First-principles data

Nb4Sr3CsO13 (P4/mmm, tetragonal) by r2SCAN → net spin moment 0.00 μB/atom
NiN2O6 (P-3, trigonal) by r²SCAN+U+rVV10 (remark: the magnetic order is undecided) → net spin moment 0.22 μB/atom
W4Na2O13 (P-1, triclinic) by r2SCAN → net spin moment 0.00 μB/atom
Bi (Fmmm) by optB86b-vdW → net spin moment 0.00 μB/atom
Sc5SbSe4 (Immm) by r2SCAN → net spin moment 0.00 μB/atom
Cu3O (I-4m2, tetragonal) by r2SCAN → net spin moment 0.00 μB/atom
Pd2NaKP4 (P-1, triclinic) by r2SCAN → net spin moment 0.00 μB/atom
Zn14Cd6Mg14TeSe35 (Cm, monoclinic) by HSEsol → net spin moment 0.00 μB/atom
CdPtMn (Imm2, orthorhombic) by r2SCAN → net spin moment 1.44 μB/atom
GaMgGeN3 (Cm, monoclinic) by r2SCAN → net spin moment 0.00 μB/atom
orthorhombic W3Y2O12 (Pbcn, orthorhombic) by r2SCAN → net spin moment 0.00 μB/atom
ZnRh5Co4 (P4/mmm, tetragonal) by r2SCAN → net spin moment 1.28 μB/atom
B3S4I (P3121, trigonal) by r2SCAN → net spin moment 0.00 μB/atom
cubic BiAgCs2Br6 by r²SCAN+rVV10 → net spin moment 0.00 μB/atom
TiGeF6 (P213, cubic) by r2SCAN → net spin moment 0.00 μB/atom
KSr2VO5 (I4/mcm) by PBEsol → net spin moment 0.00 μB/atom
SrNaSbSe3 (P1, triclinic) by r²SCAN+rVV10 → net spin moment 0.00 μB/atom
VTi2O5 (C2/c, monoclinic) by r²SCAN+U → net spin moment 0.00 μB/atom
Mg3Nd6O2N2Se6F2 (P-1, triclinic) by r2SCAN (remark: 4f moments left out) → net spin moment 0.00 μB/atom
Tl2WO6 (P212121) by HSE06 → net spin moment 0.00 μB/atom
Ga2CoSc5 (Pbam, orthorhombic) by r2SCAN (remark: the magnetic order is undecided) → net spin moment 0.00 μB/atom
ThSbF (I41md, tetragonal) by r²SCAN+rVV10 → net spin moment 0.00 μB/atom
NdCo9Si4 (I4/mcm) by r2SCAN (remark: 4f moments left out) → net spin moment 0.72 μB/atom [experiment: saturation moment per atom = 0.251 μB (2 K, magnetisation at 6 T)]
Sn2TlMg2As5 (C2, monoclinic) by r2SCAN → net spin moment 0.00 μB/atom